DFT results

KTi2CP (P4mm) | PET-MAD-S 1.6 (machine-learned potential) | formation energy -0.57 eV/atom
ordered Ge0.125Si0.875C (P3m1) | PBE | formation energy -0.18 eV/atom
CaZn2As2 (P-3m1) | PBE | volume 21.4 Å³/atom; vs experimental value: volume 21.03 Å³/atom (diffraction)
K4SbNbO6 (P3) | PBE | density 3.579 g/cm³ | mean distance to the nearest neighbour 2.193 Å | lattice constant a 6.164 Å | lattice constant c 6.585 Å | mean distance from the Nb site to its 3 nearest neighbours 1.860 Å
MgZnSe2 (Imma) | PET-OMat-S (machine-learned potential) | volume 20.2 Å³/atom
LaBi3O8 (Cm), +3% biaxial strain in the (100) plane | r2SCAN (remark: doubtful) | hole mass (harmonic mean over directions) 2.639 m_e | energy relative to the unstrained cell 15.43 meV/atom
GeP, sheet | PW91 | mean electron effective mass 0.27 m_e
InVP2Br2 (P-6m2), -3% uniaxial strain along [1-100] | revTPSS | density of states within about 0.2 eV of the Fermi level 0.571 states/eV per atom
RbYAl8 (C2/m), on the lattice of KYAl8 | LDA | density of states within about 0.2 eV of the Fermi level 0.279 states/eV per atom
ordered Ba0.5Sr0.5Al4 (Cmmm) | PBEsol | volume 22.4 Å³/atom
Hf2Nb2CrN5 (I4/mmm) | PBEsol | lattice constant a 3.107 Å | lattice constant c 21.84 Å | density 10.47 g/cm³ | mean distance to the nearest neighbour 2.114 Å | shortest distance from N to its first shell of neighbours 2.041 Å | longest distance from N to its first shell of neighbours 2.317 Å
SrTiO3 (Amm2), +3% uniaxial strain along [001], other dimensions held | r2SCAN | energy relative to the unstrained cell 8.010 meV/atom | uniaxial stress, positive in tension 7.044 GPa
HfGe2SiO8 (Pm) | PBEsol | volume 9.7 Å³/atom
AgCd (Pm-3m) | LDA | volume 17.3 Å³/atom; vs experimental value: volume 18.46 Å³/atom (diffraction)
Ti2PdZn (P4/mmm), -2% biaxial strain in the (001) plane | AM05 | density of states within about 0.2 eV of the Fermi level 1.048 states/eV per atom | mean Fermi velocity 2.503 10⁵ m/s
ZnPb3O4 (P4mm) | PBE+D3 | volume 18.5 Å³/atom
ScTaP2 (P-3m1), +3% biaxial strain in the (0001) plane | PET-MAD-S 1.6 (machine-learned potential) | volume 18.1 Å³/atom
TaPbSe2 (P-6m2) | PBE | density of states within about 0.2 eV of the Fermi level 0.414 states/eV per atom | mean Fermi velocity 5.080 10⁵ m/s
BaPbSn2O6 (Pmm2), at 16 GPa | HSE06@PBE | calculated smallest direct gap 4.313 eV
LiPdSn2 (Fm-3m), on the lattice of LiPdGa2 | WC (remark: without LO-TO splitting) | highest zone-center phonon frequency 416 cm-1
ScB5N6 (R32) | LDA | mean electron effective mass 0.67 m_e
CsSnClI2 (Pmmm) | PBE0 | calculated band gap 2.83 eV
H12CuSiN2O6 (P-1) | SevenNet-0+D3(BJ) (machine-learned potential) | volume 6.6 Å³/atom
double perovskite LiSr2ReO6 (Fm-3m), +3% uniaxial strain along [111], other dimensions held | r2SCAN | energy relative to the unstrained cell 6.455 meV/atom | uniaxial stress, positive in tension 5.485 GPa
Au2BiGaO4 (P-3m1) | LDA | formation energy -1.03 eV/atom
PtCu5 (P-3m1) | MACE-MPA-0 (machine-learned potential) | volume 12.9 Å³/atom
MgScTe2I (I-4m2) | PBEsol (remark: without LO-TO splitting) | highest zone-center phonon frequency 279 cm-1
SnGeSi2O8 (C2), -2% uniaxial strain along [100] | PBE | lattice constant a 7.127 Å | lattice constant b 7.291 Å | lattice constant c 7.372 Å | density 3.255 g/cm³ | mean distance to the nearest neighbour 1.684 Å | shortest distance from O to its first shell of neighbours 1.647 Å
Li2V3BiO8 (C2/c) | r2SCAN | net magnetic moment 0.00 μB/atom
MgCdZn2O4 (Amm2), -2.4% biaxial strain in the (001) plane | PBEsol+D3 | volume 12.9 Å³/atom
InP | GFN1-xTB (tight binding) | volume 26.7 Å³/atom; vs experimental value: volume 25.03 Å³/atom (diffraction)
ordered Si0.5Ge0.5 (P-6m2), +1% uniaxial strain along [11-20] | Tersoff (force field) | lowest optical phonon at the zone centre (negative if imaginary) 124.2 cm⁻¹